{"formula": "CaMg2N2 (calcium magnesium nitride)", "sg": "P-3m1", "xc": "DFT-HSE06", "calculated band gap [eV]": 3.2, "lab value": "band gap 3.25 eV (powder, optical reflectance)"}